Simulation summary

rev-vdW-DF2 predicts that Fe2MnSi [Fm-3m] has an a of 5.561 angstrom. When it is measured, a = 5.663 Å (L21, 298 K).
vdW-DF3-opt2 predicts that UN [Fm-3m] has an a of 4.843 angstrom. Measurements on it find a = 4.89 Å (rocksalt, 300 K).